Calculated properties

HSE06@PBE gives a HfSiC<sub>2</sub>(11-20) slab (R3m, #160) (8.3 Å thick film) an ionisation energy of 4.16 eV.
PBEsol gives the (0001) surface of MnFe2Ni9 (P-3m1) (12.1 Å film) an average nearest-neighbor distance of 2.442 angstrom, a film thickness t from the outermost nuclear positions of 10.03 angstrom and a smallest interatomic separation of 2.423 angstrom.
PBEsol gives a neutral W-on-Ta antisite in TaWO4 (Cmmm) (24-atom cell, from the pure elements) a formation energy E<sub>f</sub> of 1.50 eV.
PBE predicts that the (100) surface of SrRu2As2 (I4/mmm) (6.2 Å film) has a work function Φ of 3.56 eV.
PBEsol predicts that a neutral silicon-site vacancy (V<sub>Si</sub>) (next to 1 Si and 3 Sn) in ordered Si<sub>0.5</sub>Ge<sub>0.25</sub>Sn<sub>0.25</sub> (P3m1, #156) (36-atom supercell, referenced to the pure elements) has a formation energy E<sub>f</sub> of 1.16 eV.
PBEsol gives a neutral Ge-on-Sn antisite (4-fold site) in GeSn5N8 (F-43m) (28-atom cell, from the pure elements) a formation energy E<sub>f</sub> of -0.01 eV.
PW91 predicts that Pb<sub>3</sub>S<sub>2</sub>Se (P-3m1, #164) (remark: doubtful) has an electron effective mass of 0.14 m_0.
HSE06@PBE predicts that an ultrathin sheet of P-AuBr (5L) has a calculated bandgap energy of 2.39 eV.
r2SCAN gives hafnium replacing tungsten (Hf<sub>W</sub>) in cobalt tungsten phosphide CoWP (Pnma, #62) (substituted fraction x = 1/8) a lattice parameter along the a axis of 5.848 angstrom, a unit-cell parameter b of 3.685 angstrom, a unit-cell edge length c of 6.739 angstrom, an average of the 15 shortest interatomic distances from the doping site of 2.780 angstrom and a volume change per atom of 1.164 %.
PBE gives scandium replacing titanium (Sc<sub>Ti</sub>) in GeTiO<sub>4</sub> (P-42<sub>1</sub>m, #113) (substituted fraction x = 1/4) a calculated maximum gap around the Fermi energy of 1.700 eV and a calculated occupied-unoccupied gap of 0.000 eV.
rev-vdW-DF2 predicts that InBNSb (P3m1, #156) has a c<sub>33</sub> of 202.5 GPa, a c<sub>44</sub> of 26.05 GPa, a Poisson's ratio ν<sub>H</sub> in the Hill approximation of 0.283, a longitudinal sound velocity v<sub>l</sub> (polycrystalline) of 4.802 km s⁻¹, a S-wave velocity of the polycrystalline material of 2.643 km s⁻¹ and a Debye temperature from elastic constants of 335.0 K.
PBE predicts that the (110) surface of hieratite (K<sub>2</sub>SiF<sub>6</sub>) (5.7 Å thick film) (remark: doubtful: it includes the strain energy of another functional's geometry) has a surface energy per unit area of 0.35 J m-2.
PBE+D3(BJ) predicts that MoSTe (R3m) has a calculated direct gap E<sub>g</sub>,dir of 1.513 eV.
r2SCAN gives a neutral germanium antisite on the silicon site (Ge<sub>Si</sub>) (next to 3 Ge and 1 Sn) in ordered Sn<sub>0.1</sub>Ge<sub>0.7</sub>Si<sub>0.2</sub> (Cm, #8) (40 atoms/cell) a DOS near E<sub>F</sub> (about ±0.4 eV) of 0.039 states/eV per atom.
PBE+U gives the (100) surface of indium copper oxide InCu<sub>3</sub>O<sub>2</sub> (P2, #3) (9.1 Å thick film) a work function Φ of 3.84 eV.
HSE06@PBE predicts that an ordered Mg<sub>0.5</sub>Zn<sub>0.5</sub>O(010) slab (Pmc2<sub>1</sub>, #26) (17.0 Å thick film) has an ionisation energy of 7.77 eV.
r2SCAN predicts that a neutral silicon-site vacancy (V<sub>Si</sub>) in FeB-type TiSi (Pnma, #62) (Si-rich limit, 32-atom supercell) has a formation energy E<sub>f</sub> of 2.85 eV.
PBE gives niobium replacing tantalum (Nb<sub>Ta</sub>) in vanadium tantalum carbide VTaC<sub>2</sub> (R-3m, #166) (substituted fraction x = 1/7) a lattice parameter along the a axis of 3.078 angstrom, a unit-cell edge length c of 14.89 angstrom, an average of the 6 shortest interatomic distances from the doping site of 2.212 angstrom and a volume change per atom of -0.031 %.
PBE gives the (001) surface of rutile SnO2 (P42/mnm) (4.9 Å film) a surface energy per unit area of 1.93 J m-2.
r2SCAN+rVV10 gives Y7ScIn4N12 (I4/mmm) a volume per atom of 13.7 A^3/atom.
HSE06 predicts that nitrogen replacing oxygen (N<sub>O</sub>) in copper indium oxide CuInO<sub>2</sub> (P6<sub>3</sub>/mmc, #194) (x_N = 6.25%) (remark: doubtful) has a net spin magnetization integrated over the cell of 1 μ_B.
In the lab, WS2 (R3m) shows an optical gap of 2.02 eV (film, 1 layer, photoluminescence band centre). optB88-vdW predicts that a sheet of 3R-WS2 (R3m) (1 layer) has a calculated bandgap energy of 1.83 eV.
LDA predicts that WMoIrCo2Cu3 (Pm) has a DOS near E<sub>F</sub> (about ±0.4 eV) of 0.884 states/eV per atom.
r2SCAN predicts that a neutral selenium-site vacancy (V<sub>Se</sub>) in ordered PbS<sub>0.5</sub>Se<sub>0.5</sub> (R-3m, #166) (28-atom supercell, referenced to the pure elements) (remark: doubtful: it includes the strain energy of another functional's geometry) has a formation energy E<sub>f</sub> of 2.75 eV.